Computed values

With diffusion Monte Carlo on cohesion (with LDA's fixed nodes, against r²SCAN), we obtain for BaSiN2 (space group Cmce) a DMC correction to E_coh of 0.02 eV/atom.
With HSE06 hybrid DFT, we obtain for C-type promethium oxide (remark: 4f levels left out) a computed minimum direct band gap of 5.23 eV.
With r²SCAN, Reuss's bound at 300 K, we obtain for scandium zirconium nitride (ScZr3N4) (space group Pm-3m) a r2SCAN Reuss-averaged bulk modulus at 300 K of 243.6 GPa.
With r2SCAN meta-GGA, we obtain for the (011) surface of CaIr3Si2 (space group Imma) a surface energy per unit area of 2.04 J m⁻².
Calculations on scandium copper oxide (Sc3CuO) (space group Cmcm) with r2SCAN meta-GGA yield a cell volume per atom of 16.1 Å³ per atom.
Calculations on sodium metathioborate (NaBS2) (space group R-3c) with derived from diffusion Monte Carlo on cohesion (with LDA's fixed nodes) and from the RPA on formation and cohesion (on r²SCAN's orbitals) yield a cohesive-energy deficit in the random-phase approximation (RPA) of 0.17 eV/atom.
Calculations on Co2SiO4 (space group Imma) with HSE06 hybrid DFT yield a cell volume per atom of 9.9 Å³ per atom. As measured, Co2SiO4 (Imma) has a volume of 9.87 Å³/atom (diffraction).
With r2SCAN meta-GGA, we obtain for Li3CuB3O7 (space group P-1) a cell volume per atom of 9.7 Å³ per atom.
Calculations on pyrochlore Tl2Pt2O7 with r2SCAN meta-GGA yield a magnetic moment per atom of 0.00 μB per atom.
With r²SCAN+U+rVV10, we obtain for Mn2V3O8 (space group C2/m) a computed minimum direct band gap of 0.96 eV.
Calculations on tetragonal triiron boride (space group I-4) with r2SCAN meta-GGA yield a bulk modulus K of 190 GPa.
With r2SCAN meta-GGA, we obtain for the (112) surface of Th3Al2C2 (space group I4/mmm) a surface energy per unit area of 1.28 J m⁻².
Calculations on Ba2Sc2O5 (space group Ima2) with r2SCAN meta-GGA yield a shear elastic modulus of 51 GPa and a Young's modulus of 131 GPa.
Calculations on 1T-zirconium diselenide (space group P-3m1) with vdW-DF3-opt2 yield a cell volume per atom of 24.9 Å³ per atom.
With r2SCAN meta-GGA, we obtain for beta-K2SO4-type potassium selenate a density ρ of 3.10 g cm⁻³, an energy above the convex hull of competing phases of -147 meV atom⁻¹ and a cohesive energy of 3.78 eV/atom. In experiments on K2SeO4 (Pnma), the density is 3.07 g/cm³ (298 K).
With r2SCAN meta-GGA, we obtain for the (021) surface of zirconium sulfide (Zr3S) (space group Cmcm) a surface energy per unit area of 1.51 J m⁻².